[GFN1-xTB (tight binding)] InGa2N3 (Cm), (001) biaxial strain, ε = -1.5%: volume = 13.9 Å³/atom
[GGA-PBEsol] CuPt-ordered In0.5Ga0.5As (R3m), (0001) biaxial strain, ε = -0.5%: volume = 25.3 Å³/atom
[r2SCAN+D3(BJ)] TiS2 (P6_3mc): volume = 19.4 Å³/atom; vs experimental value: TiS2 (C2/m): volume = 39.12 Å³/atom (diffraction)
[r2SCAN+D3(BJ)] SnSSe (P2_1/m): volume = 24.7 Å³/atom
[SevenNet-0 (machine-learned potential)] B1 CsF, 3 GPa: volume = 25.4 Å³/atom; vs experimental value: CsF (Fm-3m) at ambient pressure: volume = 27.11 Å³/atom (diffraction)
[SevenNet-0 (machine-learned potential)] Cu2NiSn (Amm2), [010] axis strained uniaxially by -2.4%: volume = 13.7 Å³/atom; vs experimental value: unstrained Cu2NiSn (Fm-3m): volume = 13.26 Å³/atom (diffraction)
[PET-OMat-S (machine-learned potential)] MoCo2Ni (Pmm2): volume = 11.9 Å³/atom
[r2SCAN+SOC] ordered Ba0.5Ca0.5TiO3 (Fm-3m), (111) biaxial strain, ε = -0.75%: volume = 12.0 Å³/atom
[rev-vdW-DF2] PbSn3O4 (Cm), 2 GPa: volume = 17.2 Å³/atom
[GGA-PBE] PbVCSn (P3m1): volume = 21.1 Å³/atom
[r²SCAN] Sn3S2Se (P-3m1): volume = 25.4 Å³/atom
[GFN1-xTB (tight binding)] Pd (Fm-3m), at 2.5 GPa: volume = 15.6 Å³/atom; vs experimental value: Pd (Fm-3m) at ambient pressure: volume = 14.75 Å³/atom (diffraction)
[r²SCAN] Co4GeSi3 (R3), at 7.5 GPa: volume = 10.6 Å³/atom
[r2SCAN+D3(BJ)] NbW2MoS5Te3 (Pm): volume = 21.0 Å³/atom
[LDA] Ta2O5 (Pbam), (010) biaxial strain, ε = -1.2%: volume = 16.4 Å³/atom; vs experimental value: unstrained Ta2O5 (Pmmm): volume = 12.73 Å³/atom (diffraction)
[GGA-PBE] zhangpeishanite (BaFCl): volume = 24.2 Å³/atom; vs experimental value: volume = 23.56 Å³/atom (diffraction)
[EAM (force field)] hcp Cu (P63/mmc): volume = 12.0 Å³/atom; vs experimental value: Cu (Fm-3m): volume = 11.83 Å³/atom (diffraction)
[EAM (force field)] Fe7Pd (Im-3m): volume = 12.0 Å³/atom
[WC] trigonal Te (P3_221), [11-20] axis strained uniaxially by +1.6%: volume = 32.0 Å³/atom; vs experimental value: unstrained Te (P3121): volume = 34.00 Å³/atom (diffraction)
[GGA-PBEsol] Hf2TiVN4 (Cmmm), (001) biaxial strain, ε = -1%: volume = 10.2 Å³/atom
[PW91] antifluorite Mg2Pb, [001] axis strained uniaxially by -1.5%: volume = 27.5 Å³/atom; vs experimental value: unstrained Mg2Pb (Fm-3m): volume = 26.62 Å³/atom (diffraction)
[vdW-DF] LaSbN2I2 (Pmm2), 4 GPa: volume = 27.1 Å³/atom
[EAM (force field)] A15 Mo3Pt (Pm-3n), -1.6% uniaxial strain along [111]: volume = 16.0 Å³/atom; vs experimental value: unstrained Mo3Pt (Pm-3n): volume = 15.50 Å³/atom (diffraction)
[GGA-PBE] ScBi2AlO6 (R3): volume = 16.4 Å³/atom